Calculated properties

Formula, Symmetry, System, experiment, Theory, Remark, Result
HfN2V, P-6m2, "(11-20) slab, 8.9 Å thin film", -, DFT (r2SCAN), -, density of states within about 0.2 eV of the Fermi energy 0.524 states/eV per atom; degree of spin polarisation around E_F 30.36 %; maximum site-projected spin moment 1.274 Bohr magnetons
3R-tungsten disulfide, -, "sheet, 3 ML", "WS2 (R3m): ionisation energy 5.74 eV (film, 1 layer)", HSE06@PBE, doubtful, ionization energy 5.2 eV